Simulation summary

DFT-r2SCAN run on rhombohedral barium bismuthate, substitutional Al impurity at the Bi site (site 1 of 2), 1-in-8 replacement finished: unit-cell parameter a = 6.078 angstrom, cell length c = 14.82 angstrom, mean distance between the dopant and its 6 nearest neighbours = 2.003 angstrom, ΔV/V (per-atom volumes) = -4.646 %
DFT-PBEsol run on Fe6V7 (space group R-3m, No. 166) finished: lowest ω_opt(Γ) (< 0 if imaginary) = 118.6 cm^-1
r2SCAN+SOC run on BMgRh3 (space group Amm2, No. 38), neutral B_i, 30-atom cell, from the pure elements (remark: doubtful: it includes the strain energy of another functional's geometry) finished: formation energy E_f = -0.07 eV
AM05 run on Cr3Hf2Si (space group P63/mmc, No. 194) finished: mean density of states in a window of roughly ±0.4 eV centred on EF = 0.922 states/eV per atom
HISS run on (11-20)-oriented lanthanum scandate surface (space group P-6m2, No. 187), 17.8 Å film finished: calculated band gap = 2.37 eV [observed: bulk LaScO3 (Pnma): band gap 6.0 eV (onset of optical conductivity)]
DFT-HSE06 run on ErMnO3 (space group Pnma), (001) surface, 5.2 Å film finished: ionization potential (IP) = 6.57 eV
rev-vdW-DF2 run on Ag3W5 (space group Immm, No. 71) finished: mean density of states in a window of roughly ±0.2 eV centred on EF = 0.668 states/eV per atom
evGW0@r2SCAN run on Br3LiSn (space group R3c, No. 161), Ge_Sn, 1 in 8 finished: calculated largest energy gap near the Fermi level = 4.844 eV, calculated HOMO-LUMO gap = 4.844 eV
r2SCAN+D3(BJ) run on Hf2S10VZr2 (space group P3m1, No. 156), As_S (site 2 of 10), 1 in 30 finished: unit-cell parameter a = 3.594 angstrom, cell length c = 28.75 angstrom, mean distance between the dopant and its 3 nearest neighbours = 2.667 angstrom, ΔV/V (per-atom volumes) = -0.441 %
r2SCAN+rVV10 run on FeS6Ta2 (space group C2/m, No. 12), sheet, 1 layer (remark: doubtful) finished: vacuum work function = 5.52 eV
SCAN run on chalcopyrite zinc silicon phosphide, Br_P, 1 in 16 (remark: doubtful: it includes the strain energy of another functional's geometry) finished: energy of substitution = 2.28 eV
DFT-HSE06 run on (010)-oriented HfN6Y5 surface (space group C2/m, No. 12), 15.2 Å film finished: vacuum work function = 2.53 eV
DFT-r2SCAN run on diamond cubic Si (space group Fd-3m) finished: calculated largest energy gap near the Fermi level = 0.781 eV, calculated HOMO-LUMO gap = 0.781 eV [observed: band gap 1.12 eV (diamond structure)]
DFT-PBEsol run on BiLa2Pd4Sb3 (space group P-4m2, No. 115), Cu_Pd (site 2 of 3), 1 in 16 finished: energy of substitution = 0.86 eV
DFT-r2SCAN run on AlCu3Ti2 (space group P63/mmc, No. 194), neutral V_Ti, 36-atom cell finished: mean outward NN displacement Δr around the defect = -0.001 angstrom, largest atomic shift in the host crystal = 0.085 angstrom
DFT-r2SCAN run on MnGeSe4 (space group P2/m), sheet, 2 layers finished: net magnetic moment μ = 0.46 Bohr magnetons per atom
rVV10 run on Pt3S8Ti (space group P-3m1, No. 164), Sb_Pt (site 1 of 2), 1 in 12 finished: energy of substitution = 0.95 eV
r2SCAN+SOC run on anti-rutile dititanium nitride, Ta_Ti, 1 in 16 finished: mean density of states in a window of roughly ±0.4 eV centred on EF = 0.459 states/eV per atom
r2SCAN+D4 run on AtCaF (space group P4/nmm, No. 129) finished: effective mass of electrons = 0.26 m₀
DFT-r2SCAN run on (101)-oriented BaLa2Mg3 surface (space group P4/mmm, No. 123), 11.4 Å film finished: specific surface energy = 0.78 J/m2
r2SCAN+D3(BJ) run on Hf2NbS8Zr (space group P3m1, No. 156), As_S (site 1 of 8), 1 in 24 finished: mean density of states in a window of roughly ±0.4 eV centred on EF = 0.284 states/eV per atom
DFT-r2SCAN run on Ca2InO6Os (space group P21/c, No. 14), Ga_In, 1 in 4 (remark: not the ground state) finished: net spin magnetization integrated over the cell = 12 μB, largest atomic spin magnetic moment = 1.612 μB
DFT-PBEsol run on (10-10)-oriented AgCo surface (space group P-3m1, No. 164), 9.3 Å film finished: net magnetic moment μ = 0.82 Bohr magnetons per atom
DFT-PBEsol run on Co3Ga4 (space group C2/m) finished: V/N = 12.7 Å³ per atom
MACE-MPA-0 (machine-learned potential) run on La4O (space group R-3m, No. 166), S_O, 1 in 7 finished: energy of substitution = 2.23 eV
DFT-HSE06 run on (001)-oriented BeCl3Tl surface (space group C2/m, No. 12), 10.5 Å film finished: calculated band gap = 5.35 eV
DFT-PBEsol run on Pd5Ti2 (space group P-1, No. 2), neutral V_Pd (next to 8 Pd and 4 Ti), 28-atom cell, Pd-rich finished: formation energy E_f = 2.16 eV
DFT-r2SCAN run on (10-10)-oriented Ir2Ti3Zn3 surface (space group P-62m, No. 189), 12.0 Å film finished: mean distance to the closest neighbouring atom = 2.567 angstrom, geometric slab thickness excluding atomic radii = 10.36 angstrom, smallest interatomic separation = 2.454 angstrom
TASK run on CrIr6Pd (space group P4/mmm, No. 123) finished: mean density of states in a window of roughly ±0.4 eV centred on EF = 0.847 states/eV per atom, spin polarization near EF = 20.85 %, largest atomic spin magnetic moment = 2.899 μB
MACE-MPA-0 (machine-learned potential) run on FeHf2In (space group P4/mmm, No. 123) finished: ΔHf = -0.21 eV atom⁻¹
SevenNet-0 (machine-learned potential) run on Ni2SbSn (space group Pmmn, No. 59) (remark: without LO-TO splitting) finished: highest optical phonon frequency at Γ = 215 cm^-1
rVV10 run on SSe3Sn2 (space group Cm, No. 8), sheet, 2 layers finished: cleavage energy = 0.39 J/m2